Computed values

Calculations on wurtzite AlN with 8.33% Ca and 8.33% Ti on the cation sublattice ((0001) film, -1% epitaxial strain, one Al40Ca4Ti4N48 SQS supercell) with DFT (PBEsol) (remark: not checked against measurements) yield an a lattice parameter of 3.155 Å and a unit-cell dimension along the c axis of 5.061 Å.

Calculations on polar orthorhombic (Pca21) ZrO2 with Sr on 3.12% of the cation sites and compensating vacancies on 1.56% of the O sites ((111) film, +1% epitaxial strain, one Zr31SrO63 SQS supercell) with DFT (r2SCAN) (remark: not checked against measurements) yield an a lattice parameter of 5.320 Å, a b-axis length of 5.097 Å and a unit-cell dimension along the c axis of 5.136 Å.

Calculations on GaN (wurtzite), Lu content 41.7% of cation sites (relaxed lattice parameters and positions (zero stress), one Ga28Lu20N48 SQS, no configurational averaging) with hybrid DFT (HSE06) (remark: not checked against measurements) yield an a lattice parameter of 3.421 Å and a unit-cell dimension along the c axis of 5.306 Å.

Calculations on Be/O co-substituted B1-Al0.67Sc0.33N (Be on 4.17% of cation sites, O on 4.17% of anion sites) (relaxed lattice parameters and positions (zero stress), one Al30Sc16Be2N46O2 SQS, no configurational averaging) with DFT-LDA (remark: not checked against measurements) yield an a lattice parameter of 4.174 Å.

Calculations on zincblende Al0.83Sc0.17N with 2.08% Lu cation substitution (relaxed lattice parameters and positions (zero stress), one Al39Sc8LuN48 SQS, no configurational averaging) with DFT (r2SCAN) (remark: not checked against measurements) yield an a lattice parameter of 4.469 Å.

Calculations on delta-Ga (space group #166) with DFT (r2SCAN) yield an a-axis length of the hexagonal cell of 9.027 Å and a c (hexagonal axes) of 16.955 Å.

Calculations on AlN (wurtzite), Sb content 16.7% of cation sites (relaxed lattice parameters and positions (zero stress), one Al40Sb8N48 SQS, no configurational averaging) with hybrid DFT (HSE06) (remark: not checked against measurements) yield an a lattice parameter of 3.186 Å and a unit-cell dimension along the c axis of 5.122 Å.

With DFT (r2SCAN), we obtain for polar orthorhombic (Pca21) ZrO2 with Bi on 18.8% of the cation sites and compensating vacancies on 4.69% of the O sites (relaxed lattice parameters and positions (zero stress), one Zr26Bi6O61 SQS, no configurational averaging) (remark: not checked against measurements; a more distorted form of the stress-free polar phase is lower) an a lattice parameter of 5.385 Å, a b-axis length of 5.151 Å and a unit-cell dimension along the c axis of 5.177 Å.

Calculations on layered hexagonal (held flat) GaN with Sc on 41.7% of the cation sites (clamped to the wurtzite phase's (0001) plane at +1% biaxial strain, one quasi-random Ga28Sc20N48 cell) with DFT (PBEsol) (remark: not checked against measurements) yield an a lattice parameter of 3.365 Å and a unit-cell dimension along the c axis of 4.699 Å.

Calculations on wurtzite AlN with 50% Sc on the cation sublattice, the Sc atoms filling neighboring basal planes in turn (no external stress, supercell composition Al24Sc24N48) with DFT (PBEsol) yield an a lattice parameter of 3.305 Å and a unit-cell dimension along the c axis of 5.173 Å.

Calculations on SrAl2Ge2 (space group #164) with DFT (r2SCAN) yield a unit-cell parameter a of 4.226 Å and a length of lattice vector c of 7.473 Å. In experiments on SrAl2Ge2 (P-3m1), a = 4.216, c = 7.443 Å (trigonal CaAl2Si2-type, single crystal, 200 K, single-crystal X-ray diffraction).

Calculations on polar orthorhombic (Pca21) Hf0.5Zr0.5O2 with Al on 6.25% of the cation sites and W on 3.12% of the cation sites (relaxed lattice parameters and positions (zero stress), one Zr15Hf14Al2WO64 SQS, no configurational averaging) with r2SCAN+rVV10 (remark: not checked against measurements) yield an a lattice parameter of 5.258 Å, a b-axis length of 5.004 Å and a unit-cell dimension along the c axis of 5.043 Å.

Calculations on wurtzite AlN with Gd on 8.33% of the cation sites (stress-free, one quasi-random Al44Gd4N48 cell) with DFT-LDA (remark: not checked against measurements) yield an a lattice parameter of 3.151 Å and a unit-cell dimension along the c axis of 4.999 Å.

Calculations on wurtzite ZnO doped with In (4.17% of cation sites), charge-compensated by cation vacancies (2.08% of cation sites) (relaxed lattice parameters and positions (zero stress), one Zn45In2O48 SQS, no configurational averaging) with DFT (r2SCAN) (remark: not checked against measurements) yield an a lattice parameter of 3.256 Å and a unit-cell dimension along the c axis of 5.196 Å.

Calculations on GaN (wurtzite), Sc content 37.5% of cation sites (relaxed lattice parameters and positions (zero stress), one Ga30Sc18N48 SQS, no configurational averaging) with r2SCAN+rVV10 yield an a lattice parameter of 3.315 Å and a unit-cell dimension along the c axis of 5.191 Å.

With r2SCAN+rVV10, we obtain for the 180° DW on (10-10) in wurtzite-type Al0.926Mg0.037Ti0.037N (inversion domain boundary of zigzag IDB* type, one randomly generated alloy arrangement with 216 sites) a single-domain lattice constant a of 3.121 Å and a c (single domain) of 4.982 Å.

Calculations on polar orthorhombic (Pca21) ZrO2 with Al on 6.25% of the cation sites and compensating vacancies on 1.56% of the O sites ((001) film at -1% biaxial strain, one quasi-random Zr30Al2O63 cell) with r2SCAN+rVV10 (remark: not checked against measurements) yield an a lattice parameter of 5.204 Å, a b-axis length of 4.993 Å and a unit-cell dimension along the c axis of 5.099 Å.

With DFT (PBEsol), we obtain for Yb-substituted GaN in the layered hexagonal phase, kept flat, with Yb at 16.7% cation-site occupancy (relaxed lattice parameters and positions (zero stress), one Ga40Yb8N48 SQS, no configurational averaging) (remark: not checked against measurements) an a lattice parameter of 3.416 Å and a unit-cell dimension along the c axis of 4.693 Å.

Calculations on polar orthorhombic (Pca21) Hf0.5Zr0.5O2 with Gd on 6.25% of the cation sites and compensating vacancies on 1.56% of the O sites ((111) film at +2% biaxial strain, one quasi-random Hf15Zr15Gd2O63 cell) with DFT (r2SCAN) (remark: not checked against measurements) yield an a lattice parameter of 5.326 Å, a b-axis length of 5.116 Å and a unit-cell dimension along the c axis of 5.141 Å.

Calculations on wurtzite GaN with 25% Be and 25% Hf on the cation sublattice (relaxed lattice parameters and positions (zero stress), one Ga24Be12Hf12N48 SQS, no configurational averaging) with r2SCAN+rVV10 (remark: not checked against measurements) yield an a lattice parameter of 3.224 Å and a unit-cell dimension along the c axis of 4.986 Å.

Calculations on rock salt GaN with Ca on 4.17% of the cation sites and Si on 4.17% of the cation sites (stress-free, one quasi-random Ga44Ca2Si2N48 cell) with DFT-LDA (remark: not checked against measurements) yield an a lattice parameter of 4.201 Å.

With DFT-LDA, we obtain for rutile TiO2 with 2 La for Ti and 1 O vacancy in 8 formula units (lowest arrangement found, (101) film clamped to the lattice of MoO2, space group P1, the ideal rutile cell's axes) (remark: not checked against measurements; the rutile cell is probably only metastable; the rutile cell is partly reconstructed; for one orientation of the dopants) a unit cell parameter a of 4.896 Å, a cell length b of 4.827 Å, a length of lattice vector c of 3.137 Å, a volume per f.u. of 35.90 Å³ and a greatest deviation of any interaxial angle from 90° of 12.1 °.

Calculations on wurtzite ZnO with Mg on 50% of the cation sites, with the dopants filling adjacent basal planes in turn (stress-free, Zn24Mg24O48 cell) with DFT (r2SCAN) (remark: not checked against measurements) yield an a lattice parameter of 3.259 Å and a unit-cell dimension along the c axis of 5.137 Å.

Calculations on polar orthorhombic (Pca21) Hf0.5Zr0.5O2 with Ga on 6.25% of the cation sites and compensating vacancies on 1.56% of the O sites ((111) film, +2% epitaxial strain, one Hf15Zr15Ga2O63 SQS supercell) with r2SCAN+rVV10 (remark: not checked against measurements) yield an a lattice parameter of 5.295 Å, a b-axis length of 5.059 Å and a unit-cell dimension along the c axis of 5.086 Å.

With DFT-LDA, we obtain for rock salt-type Al0.67Sc0.33N:In (2.08% of cations) (relaxed lattice parameters and positions (zero stress), one Al31Sc16InN48 SQS, no configurational averaging) (remark: not checked against measurements) an a lattice parameter of 4.191 Å.

With r2SCAN+rVV10, we obtain for polar orthorhombic (Pca21) ZrO2 ((001) film at -3% biaxial strain) (remark: not checked against measurements) an a lattice parameter of 5.113 Å, a b-axis length of 4.909 Å and a unit-cell dimension along the c axis of 5.190 Å.

Calculations on Al0.67Sc0.33N (wurtzite), Y content 16.7% of cation sites ((0001) film, 0% epitaxial strain, one Al24Sc16Y8N48 SQS supercell) with DFT (r2SCAN) (remark: not checked against measurements) yield an a lattice parameter of 3.404 Å and a unit-cell dimension along the c axis of 5.036 Å.

Calculations on wurtzite AlN with 16.7% Ga and 16.7% La on the cation sublattice (relaxed lattice parameters and positions (zero stress), one Al32Ga8La8N48 SQS, no configurational averaging) with hybrid DFT (HSE06) (remark: not checked against measurements) yield an a lattice parameter of 3.260 Å and a unit-cell dimension along the c axis of 5.211 Å.

Calculations on polar orthorhombic (Pca21) Hf0.5Zr0.5O2 with Ti on 6.25% of the cation sites ((111) film at -1% biaxial strain, one quasi-random Hf15Zr15Ti2O64 cell) with r2SCAN+rVV10 (remark: not checked against measurements) yield an a lattice parameter of 5.217 Å, a b-axis length of 5.000 Å and a unit-cell dimension along the c axis of 5.031 Å.

With DFT (PBEsol), we obtain for polar orthorhombic (Pca21) HfO2 with Si on 6.25% of the cation sites and uncompensated vacancies on 1.56% of the O sites (stress-free, one quasi-random Hf30Si2O63 cell) (remark: not checked against measurements) an a lattice parameter of 5.244 Å, a b-axis length of 4.984 Å and a unit-cell dimension along the c axis of 4.998 Å.

With DFT-LDA, we obtain for zinc blende Al0.67Sc0.33N with P on 8.33% of the anion sites (relaxed lattice parameters and positions (zero stress), one Al32Sc16P4N44 SQS, no configurational averaging) (remark: not checked against measurements) an a lattice parameter of 4.573 Å.

Calculations on rock salt AlN with Hf on 12.5% of the cation sites and compensating vacancies on 4.17% of the cation sites (stress-free, one quasi-random Al40Hf6N48 cell) with r2SCAN+rVV10 (remark: not checked against measurements) yield an a lattice parameter of 4.127 Å.